DFT results

1. In2SbAs (space group P2_12_12_1, No. 19): hybrid DFT (HSE06) calculated energy band gap 0.64 eV [measured: InAs0.50Sb0.50 (alloy, zinc blende, F-43m): band gap = 0.11 eV (film, 5 K, magneto-infrared transmission)]
2. CsCa2PdSbO6 (space group C2/c, No. 15): hybrid DFT (HSE06) calculated energy band gap 3.52 eV
3. Ba7Si21N32 (space group Pm): DFT (r2SCAN) calculated energy band gap 2.13 eV
4. KBa11Mn23BP24 (space group Cm, No. 8): HSEsol calculated energy band gap 0.83 eV
5. CaSe (space group P6_3/mmc, No. 194): DFT (r2SCAN) calculated energy band gap 2.59 eV [measured: CaSe (NaCl structure, Fm-3m): band gap = 3.85 eV (2 K, indirect, X-Gamma)]
6. RbCu2Br3 (space group Pnma, No. 62): hybrid DFT (HSE06) calculated energy band gap 3.42 eV
7. SnSe (space group Cmc2_1, No. 36): HSE06+D3 calculated energy band gap 0.58 eV [measured: SnSe (B29, Pnma): band gap = 0.88 eV]
8. Ca2HfZrO6 (space group R3, No. 146): G0W0 with spin-orbit coupling calculated energy band gap 7.38 eV
9. Ag3ZnO4 (space group R-3m): DD-RSH-CAM with spin-orbit coupling calculated energy band gap 1.13 eV
10. Sr2CeZrO6 (space group P2_1/c, No. 14): hybrid DFT (HSE06) calculated energy band gap 4.34 eV
11. Ti8Si16O47S (space group P1, No. 1): r2SCANh calculated energy band gap 3.34 eV
12. BaW28Al6Ge2B32 (space group Cmmm, No. 65): DFT (r2SCAN) calculated energy band gap 0.00 eV
13. Na2USiO6 (space group P2_1/m, No. 11): hybrid DFT (HSE06) calculated energy band gap 3.99 eV
14. HgTe7 (space group P3_121, No. 152): hybrid DFT (HSE06) calculated energy band gap 1.18 eV
15. Li2WSiN4 (space group I-42m, No. 121): r2SCAN+rVV10 calculated energy band gap 1.86 eV
16. Ba5Ti4O11(O2)2 (space group C2/m): r2SCAN+rVV10 calculated energy band gap 1.70 eV
17. Mg4ZnSe5 (space group R3m): r2SCAN+rVV10 calculated energy band gap 2.54 eV
18. SbB3N3F3 (space group P2_1, No. 4): hybrid DFT (HSE06) calculated energy band gap 4.33 eV
19. Ga38As33 (space group P31m), no spin: r2SCAN+rVV10 calculated energy band gap 0.00 eV
20. Cd2Fe(BF4)2F6 (space group P-1, No. 2): HSEsol calculated energy band gap 2.15 eV
21. Pb3Hf2O10 (space group Pca2_1, No. 29): hybrid DFT (HSE06) calculated energy band gap 1.02 eV
22. HgCdZn(SH)S2Cl (space group P-1, No. 2): HSE06+D3 calculated energy band gap 2.51 eV
23. FrDySe2 (space group R-3m, No. 166): hybrid DFT (HSE06) (remark: 4f levels left out) calculated energy band gap 2.54 eV
24. Ba3AlO3NHF (space group Pnma, No. 62): r2SCAN+rVV10 calculated energy band gap 3.88 eV